r²SCAN gives TiZrVSi6 [P2] a formation energy from the elements of -0.43 eV/atom. PET-MAD-S 1.6 (machine-learned potential) gives hexagonal V6AlSiC4 [P-6m2, no. 187] a formation energy from the elements of -0.63 eV/atom. GGA-PBEsol predicts that Hg4CI4 [I4/mmm] has a formation energy from the elements of 0.37 eV/atom. GGA-PBE predicts that monoclinic SnGeSi4O12 [C2, no. 5] (-2% biaxial strain parallel to (001)) has a unit cell dimension a of 14.13 Å, a b lattice parameter of 4.881 Å, a unit cell dimension c of 9.084 Å, a crystal density of 3.335 g/cm³, an average nearest-neighbor distance of 1.655 Å and a min. Si–1NN distance of 1.624 Å. PBE0@PBE predicts that orthorhombic GaAl4P5 [Imm2, no. 44] (at p = 0.5 GPa) has a calculated E_gap of 2.88 eV. GGA-PBE predicts that monoclinic TaSbO5 [Pm, no. 6] has a volume per atom of 14.1 Å³ per atom. AM05 gives tetragonal LuYTi2O6 [P4/mmm, no. 123] a calculated E_gap of 0.00 eV. PET-OMAD-S (machine-learned potential) gives cubic Sc3TiN4 [Pm-3m, no. 221] (+1.5% biaxial strain parallel to (110)) a strain energy per atom of 7.786 meV/atom and a mean in-plane stress σ_∥ (positive = tensile) of 7.474 GPa. LDA (VWN) gives tetragonal copper(II) oxide (CuO) [P42/mmc, no. 131] (-4.5% biaxial strain parallel to (001)) a D(E) averaged from about 0.2 eV below to about 0.2 eV above E_F of 0.594 states/eV per atom and a mean magnitude of the group velocity on the Fermi surface of 2.794 10⁵ m/s. r²SCAN gives rhombohedral magnesium tin nitride (MgSnN2) [R3m, no. 160] (in the MgGeN2 lattice) (remark: without LO-TO splitting) a highest optical phonon frequency at Γ of 785 1/cm. r²SCAN predicts that rhombohedral scandium aluminate (ScAlO3) [R-3c, no. 167] has an electron effective mass of 2.24 mₑ. GGA-PBE predicts that tetragonal RbMnSb [P4/nmm, no. 129] has a largest atomic spin magnetic moment of 3.690 μ_B. In experiments on RbMnSb (P4/nmm), the ordered moment is 4.22 μB (for Mn, at 9.9 K, by neutron diffraction). GGA-PBEsol predicts that ilmenite-type NaNbO3 [R-3] has a formation energy from the elements of -2.58 eV/atom. When NaNbO3 (Pbcm) is measured, the formation enthalpy is -1315.9 kJ/mol (298 K). EAM (force field) predicts that Fe2PdPt3Ni2 [Pmmm] has a lowest optical phonon frequency at Γ (imaginary shown as negative) of 81.95 1/cm. PBEsol+D3 predicts that rhombohedral CdHgSTe [R3m, no. 160] (at p = 0.5 GPa) has a volume per atom of 27.9 Å³ per atom. GGA-PBE gives Na2CdSn [P63/mmc] a lowest optical phonon frequency at Γ (imaginary shown as negative) of 33.40 1/cm.